1. Ni₃Ru₂ (space group Cmcm): r²SCAN volume 12 Å³ per atom
2. Sn2(BF4)F3 (space group P21/c): r2SCAN+rVV10 volume 15 Å³ per atom; vs measured: volume = 16.80 Å³/atom (diffraction)
3. Ca₇CrSi₈Te₈O₄₈ (space group C2): r2SCANh volume 12 Å³ per atom
4. Hf₄Sn₂CN (space group P3̄m1): GGA-PBEsol volume 17 Å³ per atom
5. ScSn₂ (space group I4₁/amd): r²SCAN volume 24 Å³ per atom
6. CaNi5Si3 (space group Pnma): r²SCAN volume 13 Å³ per atom
7. Ni₂₇ZnSi₂₆ (space group Pm3̄m): r²SCAN volume 11 Å³ per atom
8. Sc₅Ga₃ (space group C2/m): r²SCAN volume 21 Å³ per atom
9. MnB₄ (space group Pnnm), no spin: r²SCAN volume 7 Å³ per atom; vs measured: MnB4 (C2/m): volume = 7.33 Å³/atom (diffraction)
10. Sc₆RuBi₂ (space group P6̄2m): r²SCAN volume 23 Å³ per atom
11. SrLaTa₂O₃N₃ (space group Pc): r²SCAN volume 13 Å³ per atom
12. Bi₁₆TiO₁₉(SO₃)₇ (space group P1): HSE volume 15 Å³ per atom
13. Ge₂As₂Te₅ (space group P3̄m1): r2SCAN+rVV10 volume 27 Å³ per atom
14. Li₃YCu₈ (space group P3m1): r²SCAN volume 14 Å³ per atom
15. TiVB₂ (space group Amm2): r²SCAN volume 10 Å³ per atom
16. Pb₃₁CrSe₃₂ (space group Fmm2): r2SCAN+rVV10 volume 29 Å³ per atom
17. ZrNb₅C₆ (space group C2/m): DFT-LDA volume 11 Å³ per atom
18. Sb3O2S3 (space group I4/mmm): r2SCAN+rVV10 volume 19 Å³ per atom
19. Gd₂Ni₃Si (space group P6₃/mmc): r²SCAN volume 16 Å³ per atom
20. Th2PdZn16 (space group R3m): r²SCAN volume 16 Å³ per atom
21. ScSiTe3 (space group P-31m): r2SCAN+rVV10 volume 31 Å³ per atom
22. CaMnP₂O₇ (space group P1̄): r2SCAN+U volume 12 Å³ per atom; vs measured: volume = 11.81 Å³/atom (diffraction)
23. O3-type KCrO₂: r²SCAN volume 12 Å³ per atom; vs measured: volume = 11.97 Å³/atom (diffraction)
24. MnRh₆Zn₅ (space group Cmmm): r²SCAN volume 13 Å³ per atom
25. chalcopyrite ZnGeAs₂: HSE volume 23 Å³ per atom; vs measured: volume = 22.40 Å³/atom (diffraction)
26. Ca2Cu3AlGe4 (space group P-4m2): r²SCAN volume 18 Å³ per atom
27. KPt₂Se₃ (space group R3̄m): r2SCAN+rVV10 volume 25 Å³ per atom
28. Sr₂GaSnN (space group P2₁/m): r²SCAN volume 26 Å³ per atom
29. AuGeSiP₃ (space group Cm): HSE volume 20 Å³ per atom
30. ScNi₂Ge (space group Fm3̄m): r²SCAN volume 13 Å³ per atom
31. Y₂Sc₂Ga₂O (space group I4/mmm): r2SCAN+rVV10 volume 20 Å³ per atom
32. Al₂Mo₃O₁₂ (space group Pbcn): r2SCAN+U volume 15 Å³ per atom